Simulation summary

Task: estimate the DFT-LDA result for rhombohedral ordered NaTa$_{0.5}$Nb$_{0.5}$O$_3$ (R$\bar{3}$).
Answer: computed smallest direct gap 2.323 eV

Task: estimate the PBE+U result for tetragonal Eu$_2$NiIn$_8$ (P4/mmm).
Answer: volume 25 Å³ per atom

Q: What does PET-OMat-S (machine-learned potential) give for NdMo6Se8 (R-3)?
A: The volume is 21 Å³ per atom.

Q: What does DFT (PBEsol) give for trigonal MgCdZnSe$_3$ (P3m1)?
A: The energy of formation is -0.8 eV per atom.

Q: What does DFT-LDA give for rhombohedral CaZnAsBr (R3m)?
A: The computed band gap is 0.0 eV.

Q: What does DFT (r2SCAN) give for tetragonal In$_2$GaAs$_3$ (I$\bar{4}$m2) (lattice fixed to that of In$_2$GaP$_3$)?
A: The computed smallest direct gap is 0.889 eV.

Q: What does vdW-DF-C09 give for a sheet of VWMoS6?
A: The density of states within about 0.2 eV of the Fermi level is 0.463 states/eV per atom.

Q: What does r2SCAN+D3(BJ) give for a sheet of NdLaTe$_6$ (remark: doubtful)?
A: The density of states within about 0.2 eV of the Fermi level is 0.222 states/eV per atom and the spin polarisation near the Fermi level is 16.03 %.

Task: estimate the DFT (PBE) result for Fe2GaN3 (Imm2) (+2.4% biaxial strain in the (100) plane).
Answer: volume 11 Å³ per atom

Q: What does PET-OMat-S (machine-learned potential) give for monoclinic PdCu$_4$Al$_4$Sn (Cm) (+1.5% biaxial strain in (001), no Poisson relaxation)?
A: The energy relative to the unstrained cell is 5.096 meV/atom and the mean in-plane stress, positive in tension is 3.427 GPa.

As measured, unstrained IrSb3 (Im-3) has a volume of 24.73 Å³/atom (diffraction).
Q: What does DFT (r2SCAN) give for cubic IrSb$_3$ (Im$\bar{3}$) (under uniaxial strain of +0.8% in the [111] direction)?
A: The volume is 25 Å³ per atom.

Task: estimate the hybrid DFT (HSE06) result for tetragonal K$_2$HF (P4/mmm) ((110)-plane biaxial strain: +3%).
Answer: computed smallest direct gap 5.243 eV